compound; space group; system; observed; functional; remark; result
monoclinic AlGaO3; -; (001) surface, 22.0-Å-thick slab; AlGaO3 (alloy, R-3c): band gap = 6.45 eV (film, XPS energy-loss onset); PBE+D3; -; theoretical E_g (direct) 1.833 eV
Ti2ReB2; P4/mbm; W substituting for Re, 1 in 6; -; MACE-MPA-0 (machine-learned potential); -; energy of substitution 0.56 eV
yttrium scandium aluminum nitride YScAlN3; P3m1; -; -; DFT (PBEsol); -; "theoretical widest band gap in the vicinity of the Fermi level 0.285 eV; theoretical energy of the lowest unoccupied state relative to the highest occupied state 0.285 eV"
K2PtCl6-type TiRb2Cl6; -; (111) surface, 17.7-Å-thick slab; -; HSEsol; -; electron affinity 4.19 eV
intermetallic IrCo5; Cmmm; (010) surface, 21.0-Å-thick slab; -; MACE-MPA-0 (machine-learned potential); -; surface energy 2.69 J/m^2
scandium vanadium aluminum arsenide ScVAlAs; Pmn21; -; -; MACE-MPA-0 (machine-learned potential); without LO-TO splitting; highest optical phonon frequency at Γ 321 1/cm
GaLi2PTe; -; (110)-cut slab, film thickness ~10 Å, plane indexed on the ordered lattice; -; DFT (PBEsol); doubtful; N(E) within ~0.2 eV of E_F 0.270 states/eV per atom
titanium platinum silicide TiPtSi2; P21/m; (010) surface, 5.6-Å-thick slab; -; PET-OMAD-S (machine-learned potential); -; surface energy 1.86 J/m^2
As2SSeBrCl; Pm; -; -; PBE+D3(BJ); -; formation energy -0.42 eV/atom
Hg2GeO4; Fddd; sheet, 2 layers; -; PBE+D3(BJ); -; IP 6.75 eV
Sb2Se3; Pnma; sheet, 2 layers; Sb2Se3 (orthorhombic, Pbnm setting, Pnma): ionisation energy = 5.13 eV ((100) face, XPS valence band edge and secondary electron cut-off); HSE06@PBE; -; IP 5.23 eV
PdNiTe4; C2/m; -; -; vdW-DF-cx; -; N(E) within ~0.2 eV of E_F 0.509 states/eV per atom
intermetallic InGaBi2; P-4m2; (001) surface, 4.7-Å-thick slab; -; DFT (PBEsol); doubtful: the k-mesh, or the interpolation on it, may be too coarse; WF 4.37 eV
scheelite-type ZrSiO4; -; (001) surface, 7.8-Å-thick slab; -; DFT (PBE); -; IP 7.48 eV
intermetallic NbW4; I4/mmm; neutral Nb vacancy, 25-atom host supercell; -; r2SCAN meta-GGA; -; N(E) within ~0.4 eV of E_F 0.555 states/eV per atom
zirconium titanium nitride ZrTiN; Cmmm; -; -; SevenNet-l3i5 (machine-learned potential); -; lowest zone-centre optic mode frequency (negative when imaginary) 53.58 1/cm
Sn2Pb3SSe4; R3m; (11-20) surface, 8.5-Å-thick slab; -; DFT-LDA; -; electron affinity 3.82 eV
GeSb2SeTe3; R3m; 2D slab, thickness 1 layer; -; r2SCAN meta-GGA; doubtful; electron affinity 4.04 eV
NaPt3B; P6/mmm; -; a = 5.547, c = 5.504 Å (diffraction); r2SCAN meta-GGA; -; "unit-cell parameter a 5.554 Å; lattice constant c 5.541 Å"
scandium gallium telluride Sc6GaTe2; P-62m; -; -; SCAN; -; N(E) within ~0.4 eV of E_F 0.990 states/eV per atom
tantalum niobium nitride TaNbN2; Pmma; neutral Nb vacancy, 32-atom cell, μ_i = μ_i(pure element); -; DFT (PBEsol); -; ΔE_f 1.94 eV
strontium titanium oxide SrTiO3; P4mm; -; SrTiO3 (Pm-3m): volume = 11.85 Å³/atom (diffraction); r2SCAN meta-GGA; -; average volume per atom 12.0 Å3/atom
AgAl5; C2/m; (100) surface, 14.1 Å film; -; PET-MAD-S 1.6 (machine-learned potential); -; surface energy 1.03 J/m^2
BaSbBr; Fdd2; (010) surface, 12.8-Å-thick slab; -; PW91; -; electron affinity 3.31 eV
magnesium zinc gallium oxide MgZnGa4O8; F-43m; -; Zn0.5Mg0.5Ga2O4 (alloy, spinel, Fd-3m): optical gap = 4.75 eV (single crystal, 298 K, direct, from α² extrapolation, optical absorption); DFT (PBE); -; theoretical band-gap energy 2.63 eV
potassium telluride K2Te; Immm; Bi substituting for Te, doped at 1 in 8, biaxially strained by +1% in the (110) plane; -; DFT (PBE); -; "unit-cell parameter a 5.801 Å; lattice parameter b 5.885 Å; lattice constant c 8.322 Å; average nearest-neighbor distance at the 8-coordinate dopant site 3.657 Å; ΔV_atom/V_atom 0.738 %"
BP; P63/mmc; -; BP (F-43m): volume = 11.77 Å³/atom (diffraction); vdW-DF-cx; -; average volume per atom 15.9 Å3/atom
Ni2LuB2C; I4/mmm; (100) surface, 5.1-Å-thick slab; -; DFT-LDA; -; N(E) within ~0.2 eV of E_F 0.490 states/eV per atom
tantalum niobium phosphide TaNbP2; Pc; -; -; DFT-LDA; -; average volume per atom 15.3 Å3/atom
V5B2Si; Fmmm; Hf substituting for vanadium (3-fold site), substituted fraction x = 1/20; -; DFT-LDA; doubtful: it includes the strain energy of another functional's geometry; energy of substitution 0.90 eV
TaSiAs; P4/nmm; (100) surface, 7.0-Å-thick slab; -; DFT-LDA; -; WF 4.73 eV
GaAl2InAs3Sb; Cm; (010) surface, 8.3-Å-thick slab; -; DFT (PBEsol); -; electron affinity 4.11 eV